Simulation summary

Within GGA-PBEsol, Sc4Zn3CuSn4 (Imm2) is found to have an average volume per atom of 19.0 Å³/atom.
Ta2WSiC4 (P3m1) (+1.6% biaxial strain in the (0001) plane) was studied in r²SCAN, where its average volume per atom equals 13.1 Å³/atom.
Measurements on ZrO2 (P21/c) find a volume of 11.88 Å³/atom (diffraction). Within rigid-ion Morse (force field), monoclinic zirconium oxide (C2/m, No. 12) is found to have an average volume per atom of 15.1 Å³/atom.
Within PET-OMAD-S (machine-learned potential), Cd3HgSe4 (P3m1) is found to have an average volume per atom of 28.3 Å³/atom.
As measured, Sn (Fd-3m) has a volume of 34.19 Å³/atom (diffraction). α-elemental tin was studied in GFN1-xTB (tight binding), where its average volume per atom equals 34.4 Å³/atom.
tetragonal LuIn2Al (P4/mmm, No. 123) was studied in r²SCAN, where its average volume per atom equals 21.8 Å³/atom.
Within r²SCAN, rhombohedral In4GaAs5 (R3m, No. 160) is found to have an average volume per atom of 27.4 Å³/atom.
Within r²SCAN, trigonal NaKPdC2 (P3m1, No. 156) is found to have an average volume per atom of 21.4 Å³/atom.
Within LDA, orthorhombic LaAuOS (Cmme, No. 67) is found to have an average volume per atom of 18.3 Å³/atom.
CaTl2GeSe4 (I-42m) was studied in r²SCAN, where its average volume per atom equals 28.6 Å³/atom.
orthorhombic AlBAsSb (Pmm2, No. 25) (+4.5% [001] uniaxial strain) was studied in r²SCAN, where its average volume per atom equals 21.2 Å³/atom.
Within r²SCAN, monoclinic BaSrTiS4 (P21/m, No. 11) is found to have an average volume per atom of 27.4 Å³/atom.
Within mBEEF, TiTa2Nb5 (I4/mmm) is found to have an average volume per atom of 17.3 Å³/atom.
trigonal GeBiSe3 (P-31m, No. 162) was studied in HSE06+D3(BJ), where its average volume per atom equals 26.3 Å³/atom.
Within WC, cubic ZrNbF6 (Fm-3m, No. 225) is found to have an average volume per atom of 17.7 Å³/atom.
Within GGA-PBEsol, Rh3In2S2 (R-3m) is found to have an average volume per atom of 17.4 Å³/atom.
Within GGA-PBEsol, trigonal In2Al4P3As3 (P3m1, No. 156) is found to have an average volume per atom of 23.2 Å³/atom.
cubic calcium indium oxide (Fd-3m, No. 227) was studied in GGA-PBEsol, where its average volume per atom equals 14.2 Å³/atom.
Within HSE, CuAl2-type iron digermanide (at p = 3 GPa) (remark: doubtful) is found to have an average volume per atom of 14.5 Å³/atom.
orthorhombic Sc2HfN (Immm, No. 71) was studied in BEEF-vdW, where its average volume per atom equals 18.1 Å³/atom.
Within HSE, tetragonal Zn2SnSiAs4 (I-42m, No. 121) (+1.6% biaxial strain parallel to (001)) is found to have an average volume per atom of 23.8 Å³/atom.
Within PET-OMAD-S (machine-learned potential), rhombohedral PdAl (R-3m, No. 166) is found to have an average volume per atom of 14.1 Å³/atom.
Within PET-OMat-S (machine-learned potential), trigonal Al3Co2 (P-3m1, No. 164) is found to have an average volume per atom of 13.7 Å³/atom.
Within GGA-PBEsol, hexagonal NaLa2C3O9F (P-6m2, No. 187) is found to have an average volume per atom of 12.0 Å³/atom.